When AgInCdSiSe4 [I-4] is calculated with r2SCAN, the volume is 28.8 Å³ per atom. We ran rigid-ion Morse (force field) on Mg2SrBa3Si4O14 [Cm, monoclinic] and found that its volume is 15.4 Å³ per atom. When MgSrGe4 [P6/mmm, hexagonal] is calculated with PET-OMat-S (machine-learned potential), the volume is 22.1 Å³ per atom. When InBiSe3 [R3m, rhombohedral] is calculated with PET-OMat-S+D3(BJ) (machine-learned potential), the volume is 26.6 Å³ per atom. We ran r2SCAN on Cu3ZrS4 [P-43m, cubic] ((001) plane strained biaxially by -0.5%) and found that its volume is 21.1 Å³ per atom. When HgLi2SiS2Se2 [Fmm2, orthorhombic] is calculated with PET-MAD-S 1.6 (machine-learned potential), the volume is 22.3 Å³ per atom. When D022 Al3Ti [I4/mmm, tetragonal] is calculated with PET-OMat-S (machine-learned potential), the volume is 15.8 Å³ per atom. When PdCaO3 [P6_3/mmc, hexagonal] (at 8 GPa) is calculated with HSE06, the volume is 11.8 Å³ per atom. In the lab, BiIn (P4/nmm) shows a volume of 29.88 Å³/atom (diffraction). We ran r2SCAN+rVV10 on BiIn [P4_2/mnm, tetragonal] and found that its volume is 40.0 Å³ per atom. When CdHg2ZnS4 [Ama2] is calculated with SevenNet-0 (machine-learned potential), the volume is 25.1 Å³ per atom. When WNb3ZrN5 [Imm2, orthorhombic] is calculated with PBEsol, the volume is 10.7 Å³ per atom. When Ni2Co4TaTi [Pmm2, orthorhombic] is calculated with PET-OMat-S (machine-learned potential), the volume is 11.8 Å³ per atom. In experiments on IrGe (Pnma), the volume is 15.37 Å³/atom (diffraction). When IrGe [P6_3/mmc, hexagonal] is calculated with HSE06, the volume is 16.0 Å³ per atom. We ran PBEsol on Co3MoSiGe3 [P1, triclinic] and found that its volume is 12.7 Å³ per atom. Experimentally, Bi4Se3 (R-3m) has a volume of 30.08 Å³/atom (diffraction). We ran PET-OMat-S (machine-learned potential) on Bi4Se3 [C2/m, monoclinic] and found that its volume is 33.2 Å³ per atom. We ran PET-MAD-S 1.6 (machine-learned potential) on NbTi3C2N2 [R-3m, rhombohedral] (at 6 GPa) and found that its volume is 9.9 Å³ per atom. When Al4MnCo2 [I4mm, tetragonal] is calculated with PBEsol (remark: not the ground state; doubtful), the volume is 12.6 Å³ per atom. When Co4Pd4PtCu4 [I4/m] is calculated with PET-OMat-S (machine-learned potential), the volume is 13.1 Å³ per atom. When Al2Cu4Y [I4/mmm, tetragonal] ((001) plane strained biaxially by -1.2%) is calculated with r2SCAN, the volume is 14.5 Å³ per atom. When SmAg2Ge2 [I4/mmm] (-1% biaxial strain in the (001) plane) is calculated with MACE-MPA-0 (machine-learned potential), the volume is 20.2 Å³ per atom. We ran r2SCAN on LuNiSi2 [Cmcm] and found that its volume is 15.0 Å³ per atom. When Sn3Se4Te2 [P3m1, trigonal] (at 3 GPa) is calculated with rev-vdW-DF2, the volume is 26.5 Å³ per atom. We ran PBEsol on GaIr2Fe [Fm-3m, cubic] (at 6 GPa) and found that its volume is 13.2 Å³ per atom. In experiments on C2H7N3O2 (P-1), the volume is 7.98 Å³/atom (293 K, diffraction). When C2H7N3O2 [P-1, triclinic] is calculated with HSE06+D3(BJ), the volume is 7.8 Å³ per atom.